Calculated properties

Task: estimate the PBE0 result for powellite (calcium molybdate).
Answer: elastic stiffness constant C33 122 GPa, elastic stiffness constant C44 34.2 GPa and elastic stiffness constant C66 42.6 GPa
Measurements on it find a C33 of 126.5 GPa (tetragonal, single crystal, 298 K), a C44 of 36.9 GPa (tetragonal 4/m, single crystal) and a C66 of 45.1 GPa (single crystal).

Task: estimate the revPBE+D3 result for rock salt calcium selenide in Fm-3m (remark: of the electrons alone, at long wavelengths).
Answer: index of refraction (n) 2.38 and birefringence magnitude 0.000
In experiments on it, the refractive index is 2.274 (B1, at 589 nm).

Task: estimate the r2SCAN+D4 result for hexagonal AlNiY in P-62m.
Answer: V/N 17.9 A^3/atom

Task: estimate the PBE+D3 result for monoclinic Cr2K3P3S12 in P2_1/c (remark: it relaxed far from the starting structure).
Answer: spin magnetic moment of Cr 2.55 μ_B

Task: estimate the r²SCAN result for manganese metasilicate clinopyroxene.
Answer: elastic stiffness constant C33 159 GPa, elastic stiffness constant C44 55.3 GPa and elastic stiffness constant C66 53.4 GPa

Q: What does r2SCANh give for hexagonal CuH (copper hydride) in P6_3mc?
A: The calculated direct gap E_g^dir is 2.31 eV.

Task: estimate the revPBE+D3 result for Mg3Al2Si3O12 in Ia-3d.
Answer: elastic stiffness constant C33 288 GPa, elastic stiffness constant C44 91.4 GPa and elastic stiffness constant C66 91.4 GPa
In experiments on it, the C44 is 91.6 GPa (pyrope, garnet, single crystal, 298 K).

Q: What does RPBE give for AlB2-type VB2 in P6/mmm?
A: The cell parameter a is 3.012 Å and the lattice parameter c is 3.047 Å.
In the lab, it shows a = 2.998, c = 3.055 Å (C32 (AlB2 type)).

Q: What does GGA-PBEsol give for monoclinic zinc tungstate?
A: The electronic part of the relative permittivity (ε_el) is 5.43.

Q: What does r²SCAN give for scheelite-type BaWO4 in I41/a?
A: The highest Γ phonon frequency (with NAC) is 938 cm^-1.

Q: What does r2SCANh give for CaAl2Si2O7(OH)2·H2O in Cmcm?
A: The cell parameter a is 5.809 Å, the b-axis lattice constant is 8.806 Å and the lattice parameter c is 13.108 Å.
Experiment gives CaAl2Si2O7(OH)2·H2O (Cmcm) a = 5.85, b = 8.79, c = 13.122 Å (295 K, diffraction, on the paper's own axes).

Q: What does vdW-DF-cx give for tetragonal La5Si3 in I4/mcm?
A: The magnetic moment is 0.00 μ_B/atom.